{"compound": "InAl3O6", "space_group": "Pm", "method": "rSCAN", "remark": "doubtful: it includes the strain energy of another functional's geometry", "formation energy [eV/atom]": -2.7}
{"compound": "rhombohedral Si₃C", "space_group": "R3m", "system": "-3% uniaxial strain along [1-100]", "method": "MACE-MPA-0 (machine-learned potential)", "volume [Å³/atom]": 14}
{"compound": "trigonal In₃AlP₄", "space_group": "P3m1", "method": "PBEsol", "mean electron effective mass [m_e]": 0.10}
{"compound": "cubic rhodium(IV) oxide", "space_group": "Fm-3m", "method": "LDA", "formation energy [eV/atom]": -0.8, "measured": "RhO2 (P42/mnm): formation enthalpy -244.9 kJ/mol (powder, 298.15 K, solid-state EMF cell)"}